Formula; Space group; System; Theory; Remark; Result; measured
monoclinic AgCuAl; C2/m, #12; under biaxial strain of +1.5% in the (001) plane; DFT-r2SCAN; -; "lattice parameter a 9.211 angstrom; lattice constant b 2.902 angstrom; c 7.046 angstrom; crystallographic density Dx 7.518 g/cm3; average nearest-neighbor distance 2.619 angstrom; minimum first-shell distance around Al 2.582 angstrom"; -
Ca3GeO; Pm-3m; on the lattice of Ca3PbO; DFT-r2SCAN; -; "average nearest-neighbor distance 2.624 angstrom; average of the 12 shortest interatomic distances from the Ge site 3.427 angstrom"; -
trigonal ZrPtS4; P-3m1, #164; -; HSE06@PBE; -; calculated direct band gap 2.038 eV; -
willemite-II trisilicon tetranitride; -; -; WC; -; calculated direct band gap 4.124 eV; Si3N4 (γ, spinel, Fd-3m): band gap = 5.05 eV (direct)
monoclinic CaLuScTe2Se2; P2/m, #10; -; DFT-HSE06; -; calculated direct band gap 1.308 eV; -
tetragonal ordered Hf0.75Zr0.25O2; I-42m, #121; -; revPBE; -; calculated direct band gap 4.422 eV; -
TaWMo2S8; Imm2; +3.6% biaxial strain in the (010) plane, other dimensions held; optB88-vdW; -; near-Fermi-level density of states (DOS, window half-width ≈ 0.4 eV) 0.208 states/eV per atom; -
SrNb2O6; P4/mmm; -; HSE06@PBE; -; calculated direct band gap 4.031 eV; SrNb2O6 (P21/c): band gap = 4.18 eV (powder, UV-vis diffuse reflectance absorption edge)
tetragonal Sr2TiMoO6; I4/m, #87; -; DFT-PBE; -; "near-Fermi-level density of states (DOS, window half-width ≈ 0.2 eV) 0.338 states/eV per atom; spin polarisation near the Fermi level 10.72 %"; -
HgPtO2; R-3m; -; MACE-MPA-0 (machine-learned potential); -; V/N 15.5 Å³ per atom; -
monoclinic SnGe3Si2N8; Pm, #6; -; DFT-PBE; -; "lattice parameter a 8.073 angstrom; lattice constant b 3.105 angstrom; c 8.156 angstrom; crystallographic density Dx 4.706 g/cm3; average nearest-neighbor distance 1.808 angstrom; β (conventional cell) 119.4 degrees"; -
rhombohedral Zn2SnGeO6; R3, #146; under biaxial strain of +1.5% in the (0001) plane, other dimensions fixed; HSE06@PBE; -; calculated direct band gap 2.638 eV; -
bronze-phase titanium(IV) oxide; -; -; DFT-PBEsol; -; total-energy difference E − E_Pnma -53.25 meV atom⁻¹; -
cubic CuInIr4O8; F-43m, #216; +2.4% [110] uniaxial strain; MACE-MPA-0 (machine-learned potential); -; "total energy per atom referenced to zero strain 0.863 meV atom⁻¹; uniaxial normal stress (compression negative) 0.997 GPa"; -
Co5Cu3; P-6m2; -; PET-OMat-S (machine-learned potential); -; lowest ω_opt(Γ) (< 0 if imaginary) 50.01 1/cm; -
tetragonal BaPd2Sb2; P4/mmm, #123; under biaxial strain of -2% in the (001) plane; DFT-r2SCAN; -; V/N 25.4 Å³ per atom; -
T′-Pr2CuO4; I4/mmm; -; PET-OMat-S (machine-learned potential); -; V/N 14.2 Å³ per atom; volume = 13.69 Å³/atom (diffraction)
rock-salt zirconium(III) nitride; Fm-3m, #225; -; LAK; -; V/N 12.4 Å³ per atom; volume = 11.99 Å³/atom (diffraction)
orthorhombic BaPbTi2O6; Imm2, #44; under biaxial strain of -1.5% in the (001) plane, other dimensions fixed; DFT-PBE; -; "average nearest-neighbor distance 2.017 angstrom; minimum first-shell distance around Ti 1.840 angstrom; maximum first-shell bond length around titanium 1.979 angstrom"; -
Bi2TiAlO6; Fm-3m; at 3 GPa; DFT-r2SCAN; doubtful; near-Fermi-level density of states (DOS, window half-width ≈ 0.2 eV) 0.337 states/eV per atom; -
orthorhombic Ru2IrNi; Pmm2, #25; -; PET-OMat-S (machine-learned potential); without LO-TO splitting; ω_max(Γ) 244 1/cm; -
orthorhombic PdSn; Pnma, #62; under biaxial strain of +0.5% in the (010) plane; RPBE; -; calculated band gap 0.00 eV; unstrained PdSn (B31, Pnma): band gap = 0 eV (a metal, no gap)
cubic Sr2HfSnO6; Fm-3m, #225; -; DFT-PBEsol; doubtful; direction-averaged hole mass mh (harmonic mean) 1.160 m_0; -
cubic ordered Ge0.5Sn2.5N4; F-43m, #216; +3% [001] uniaxial strain; PET-OMat-S (machine-learned potential); -; V/N 13.2 Å³ per atom; -
monoclinic Nb2W2S7Se; Pm, #6; -2.4% [100] uniaxial strain; GFN1-xTB (tight binding); doubtful: this method may have relaxed the cell to another structure than the given one; "near-Fermi-level density of states (DOS, window half-width ≈ 0.4 eV) 0.524 states/eV per atom; total energy per atom referenced to zero strain 4.009 meV atom⁻¹; uniaxial normal stress (compression negative) -3.494 GPa"; -
trigonal ordered In0.5Ga0.5N; P3m1, #156; under biaxial strain of -1% in the (0001) plane; GFN1-xTB (tight binding); without LO-TO splitting; ω_max(Γ) 471 1/cm; -
GaAlN2; P3m1; P3m1 order with 33% unlike pairs; DFT-r2SCAN; doubtful: it includes the strain energy of another functional's geometry; configurational energy relative to the ordered P3m1 structure containing 17% unlike pairs 0.498 meV atom⁻¹; -
monoclinic LiSbSe2; Cm, #8; under biaxial strain of +1.5% in the (001) plane; DFT (LDA); -; "lattice parameter a 5.701 angstrom; lattice constant b 5.698 angstrom; c 5.609 angstrom; crystallographic density Dx 5.226 g/cm3; average nearest-neighbor distance 2.622 angstrom; minimum first-shell distance around Sb 2.539 angstrom"; -
monoclinic SnGe2SiO8; C2/m, #12; -; rigid-ion Morse (force field); -; bulk modulus 267 GPa; -
rhombohedral ZnAuAlO4; R3m, #160; -; WC; doubtful: it includes the strain energy of another functional's geometry; E_form -1.42 eV atom⁻¹; -
tetragonal HfNbO4; I41/a, #88; -; DFT-PBEsol; doubtful: it includes the strain energy of another functional's geometry; total-energy difference E − E_R-3m -4.54 meV atom⁻¹; -
rhombohedral carbon; R-3m, #166; under biaxial strain of +2% in the (0001) plane; DFT (LDA); -; lowest ω_opt(Γ) (< 0 if imaginary) 16.34 1/cm; -